{"compound": "CuAu-ordered Ga2AsP", "system": "under biaxial strain of -3% in the (001) plane", "method": "DFT-PBEsol", "volume [Å3/atom]": 21}
{"compound": "moissanite-6H (silicon carbide)", "system": "P63mc starting geometry", "method": "Tersoff (force field)", "volume [Å3/atom]": 10, "experiment": "volume 10.36 Å³/atom (6-layer polytype, diffraction)"}
{"compound": "cubic K2RbBiBr6", "space_group": "#225", "method": "DFT (LDA)", "volume [Å3/atom]": 40}
{"compound": "hexagonal TiHfSi", "space_group": "#194", "method": "PET-MAD-S 1.6 (machine-learned potential)", "volume [Å3/atom]": 17}
{"compound": "monoclinic Sr6Ru2ZnO12", "space_group": "#12", "method": "DFT-PBE", "volume [Å3/atom]": 14}
{"compound": "CoAuSe4", "space_group": "P21/c", "system": "-1% biaxial strain in the (001) plane", "method": "DFT-PBE", "volume [Å3/atom]": 19}
{"compound": "rhombohedral ReMnPt4Ga2", "space_group": "#166", "method": "PET-OMat-S (machine-learned potential)", "volume [Å3/atom]": 15}
{"compound": "orthorhombic Hg3SeTe2", "space_group": "#44", "method": "DFT (LDA)", "volume [Å3/atom]": 32}
{"compound": "Sc3AlN4", "space_group": "Pmmm", "system": "+1.5% biaxial strain in the (100) plane", "method": "DFT-PBEsol", "volume [Å3/atom]": 11}
{"compound": "Sn", "space_group": "Pm-3m", "method": "DFT-PBEsol", "volume [Å3/atom]": 28, "experiment": "Sn (I41/amd): volume 27.05 Å³/atom (diffraction)"}
{"compound": "monoclinic TaTi2Ni2Si3", "space_group": "#6", "method": "DFT-PBEsol", "volume [Å3/atom]": 14}
{"compound": "TiSi2GeO8", "space_group": "P-1", "system": "at 12 GPa", "method": "DFT-PBEsol", "volume [Å3/atom]": 8}
{"compound": "WSi2C3", "space_group": "P3m1", "method": "DFT-PBE", "volume [Å3/atom]": 11}
{"compound": "trigonal GaAl2PAs2", "space_group": "#156", "method": "GFN1-xTB (tight binding)", "volume [Å3/atom]": 22}
{"compound": "tetragonal K2HgO2", "space_group": "#139", "system": "under uniaxial strain of +0.5% in the [110] direction", "method": "PBE+SOC", "volume [Å3/atom]": 21, "experiment": "unstrained K2HgO2 (I4/mmm): volume 21.47 Å³/atom (diffraction)"}
{"compound": "zinc-blende beryllium sulfide", "system": "under uniaxial strain of -2% in the [001] direction", "method": "PET-OMAD-S (machine-learned potential)", "volume [Å3/atom]": 14}
{"compound": "orthorhombic Mn2PtNi", "space_group": "#47", "system": "under biaxial strain of +1% in the (001) plane", "method": "DFT (LDA)", "remark": "doubtful", "volume [Å3/atom]": 12}
{"compound": "monoclinic BaNiFeF7", "space_group": "#5", "method": "PBE+U", "volume [Å3/atom]": 14}
{"compound": "monoclinic Sn5Ge4Si", "space_group": "#8", "system": "under uniaxial strain of +3% in the [010] direction", "method": "revTPSS", "volume [Å3/atom]": 29}
{"compound": "wurtzite gallium nitride", "system": "under biaxial strain of -1% in the (0001) plane", "method": "DFT-PBE", "volume [Å3/atom]": 12, "experiment": "unstrained GaN (P63mc): volume 11.52 Å³/atom (diffraction)"}
{"compound": "orthorhombic NaZnHI2", "space_group": "#47", "method": "DFT (LDA)", "volume [Å3/atom]": 23}
{"compound": "HfZr4N5", "space_group": "I4/m", "method": "PET-OMat-S (machine-learned potential)", "volume [Å3/atom]": 12}
{"compound": "orthorhombic silica (SiO2)", "space_group": "#74", "system": "under biaxial strain of +1.6% in the (100) plane", "method": "DFT-PBE", "volume [Å3/atom]": 19, "experiment": "unstrained SiO2 (P3221): volume 12.55 Å³/atom (diffraction)"}
{"compound": "rhombohedral BST50 (BaSrTi2O6)", "space_group": "#160", "method": "DFT-r2SCAN", "volume [Å3/atom]": 12}
{"compound": "tetragonal SnBiSbS4", "space_group": "#119", "method": "DFT-PBE", "volume [Å3/atom]": 26}
{"compound": "tetragonal lead titanate", "method": "PBE+U", "volume [Å3/atom]": 14, "experiment": "volume 12.66 Å³/atom (90 K, diffraction)"}
{"compound": "orthorhombic LaPdGa2", "space_group": "#65", "system": "under uniaxial strain of -3% in the [001] direction", "method": "MACE-MPA-0 (machine-learned potential)", "volume [Å3/atom]": 21}
{"compound": "trigonal Cd2ZnF6", "space_group": "#164", "method": "rSCAN", "volume [Å3/atom]": 12}
{"compound": "trigonal GeNbAsO6", "space_group": "#149", "method": "DFT-PBE", "volume [Å3/atom]": 13}
{"compound": "cubic lead hafnate", "space_group": "#221", "method": "optB88-vdW", "volume [Å3/atom]": 14, "experiment": "PbHfO3 (Pbam): volume 14.10 Å³/atom (100 K, diffraction)"}
{"compound": "monoclinic W3MoSe3Te5", "space_group": "#6", "system": "under uniaxial strain of +0.8% in the [010] direction", "method": "PBE+D3(BJ)", "volume [Å3/atom]": 23}
{"compound": "monoclinic SnGe3O8", "space_group": "#12", "system": "under biaxial strain of -1% in the (001) plane", "method": "rigid-ion Morse (force field)", "volume [Å3/atom]": 10}